First-principles data

1. monoclinic ordered WGe0.5Si1.5 [Cm]: PBEsol average volume per atom 13.8 Å^3/atom
2. tetragonal CaYPd4Si2P2 [P4mm], +3% uniaxial strain along [110]: r²SCAN average volume per atom 17.0 Å^3/atom
3. orthorhombic Al2TaN3O [Immm]: PBEsol average volume per atom 12.0 Å^3/atom
4. cubic NiCd3 [Pm-3m]: r²SCAN average volume per atom 17.6 Å^3/atom
5. rhombohedral GeAs2Te4 [R-3m], +2% uniaxial strain along [11-20]: rev-vdW-DF2 average volume per atom 28.0 Å^3/atom
6. cubic NSe2 [Im-3]: HSE06+D3(BJ) average volume per atom 21.9 Å^3/atom
7. triclinic C30H12O4 [P-1], at 6 GPa: r²SCAN+rVV10 average volume per atom 7.8 Å^3/atom; vs experiment: C30H12O4 (P-1) at ambient pressure: volume = 9.88 Å³/atom (298 K, diffraction)
8. NiCuAl [Imma], at 6 GPa: MACE-MPA-0 (machine-learned potential) average volume per atom 12.2 Å^3/atom